Computed values

Calculations on CaAu2Cd5 (Immm) with DFT-r2SCAN yield a shear modulus of 18 GPa and a Young's modulus of 50 GPa.
With DFT-r2SCAN, we obtain for a TiNi6Ge(112) slab (P4/mmm) (ISPIN = 1) a work function Φ of 4.95 eV.
Calculations on RbAuS3 (C2/c) with r²SCAN+rVV10 yield a shear modulus of 6 GPa and a Young's modulus of 17 GPa.
Calculations on Mg8Zn3SnTe12 (P1) with r²SCAN+rVV10 yield an enthalpy of formation of -0.79 eV per atom.
With DFT-r2SCAN, we obtain for the (105) surface of BaRh2P2 (I4/mmm) a work function Φ of 2.93 eV.
With r²SCAN+U+rVV10, we obtain for SrCuF4 (I4/mcm) a shear modulus of 27 GPa and a Young's modulus of 72 GPa.
With DFT-r2SCAN, we obtain for BaZnBe2O4 (P-62c) a density of 4.90 g/cm3, a ΔE vs. competing phases of 41 meV atom⁻¹ and an E_coh of 5.39 eV per atom.
Calculations on YMnW2O8 (P-1) with r²SCAN+U yield a mean atomic volume of 12.2 Å^3/atom.
Calculations on the (103) surface of ThPt2Al2 (P4/nmm) with DFT-r2SCAN yield a work function Φ of 4.05 eV.
With r²SCAN+rVV10, we obtain for MgAsSe3 (C2/m) an enthalpy of formation of -0.61 eV per atom.
With DFT-r2SCAN, we obtain for Eu2CoAl4Si2 (I4/mmm) an enthalpy of formation of -0.53 eV per atom.
Calculations on Y2TiO5 (Cmc2_1) with DFT-r2SCAN yield a magnetic moment of 0.00 Bohr magnetons per atom.
Calculations on GdRhTe (P6_3mc) with DFT-r2SCAN yield a theoretical Eg of 0.00 eV.
Calculations on Co3AlSi5 (Imm2) with DFT-r2SCAN yield a mean E_vac for a set of vacancies of 1.36 eV.
Calculations on Mg6Ge2Si (Immm) with DFT-r2SCAN yield a mean atomic volume of 21.4 Å^3/atom.
Calculations on an ErTl7(111) slab (Fm-3m) with DFT-r2SCAN (remark: on the ErTl3 side of (111), next to Er) yield an EFS(NH3 dissociation, adjacent fragments, r²SCAN) of -0.28 eV.
With optB86b-vdW, we obtain for Ge7WF32 (R3m) (remark: the magnetic order is undecided) a magnetic moment of 0.05 Bohr magnetons per atom.
With DFT-HSE06, we obtain for ilmenite CoTiO3 a maximum local magnetic moment of 2.60 μB, a magnetisation μ0M of 0.00 T and a FM stabilisation energy against the most favourable competing order of -3 meV per magnetic atom. Experimentally, it has an ordered moment of 3.08 μB (for Co, at 1.5 K, by neutron diffraction, on a powder).
Calculations on ScGe2 (Cmcm) with DFT-r2SCAN yield an enthalpy of formation of -0.57 eV per atom.
With DFT-r2SCAN, we obtain for BaZrTeO6 (P312) (elements: metals) a minimum site-exchange energy of two unlike atoms of 0.31 eV.
Calculations on BaAl5 (P6/mmm) with DFT-r2SCAN yield a signed spin polarisation of the current (majority +, minority −) of 0.00 %, a minimum plasma energy ħω_p over all directions of 5.23 eV, a maximum plasma frequency over all directions of 6.77 eV, a ρλ figure of merit of 13.1 10⁻¹⁶ Ω m², a ρ × λ (best axis) of 10.6 10⁻¹⁶ Ω m² and a ρλ figure of merit along the least favorable axis of 14.9 10⁻¹⁶ Ω m².
Calculations on Zn2Zr3O8 (P63mc) with DFT-HSE06 yield a theoretical Eg of 4.95 eV.
With r²SCAN+rVV10, we obtain for ordered HgGe0.5Si0.5P2 (I-4) a shear modulus of 43 GPa and a Young's modulus of 109 GPa.
With DFT-r2SCAN, we obtain for Co3Ni4 (I4/mmm) an elongation of the equilibrium crystal shape of 1, a flatness of the crystal's equilibrium form of 1, an average surface energy of the equilibrium crystal shape of 2.36 J/m², a formation energy E_f of 5 nm NPs of 0.198 eV per atom and a particle sphericity from the Wulff construction of 0.94.